PBEsol run on PbZn2O3 (Immm) (remark: doubtful) finished: hole conductivity effective mass (directional harmonic mean) = 0.896 m_e
MS1 run on Pd4NiCuGa2 (P4/mmm) (remark: doubtful: it includes the strain energy of another functional's geometry) finished: ΔE_f = -0.47 eV per atom
PET-OMat-S (machine-learned potential) run on AgAlSTe (I2_12_12_1) finished: Voigt–Reuss–Hill shear modulus = 15.44 GPa, polycrystalline Young's modulus (Hill) = 41.46 GPa, Hill-averaged Poisson ratio = 0.342, longitudinal sound speed in the polycrystalline material = 3.719 km s⁻¹, polycrystalline shear wave velocity = 1.821 km s⁻¹, Debye temperature Θ_D from the average sound velocity = 204.9 K
mBEEF run on AgCNS (C2/c) finished: theoretical band gap E_g = 2.84 eV; vs lab value: AgCNS (C2/c): band gap = 3.4 eV (powder, nanostructure, diffuse reflectance)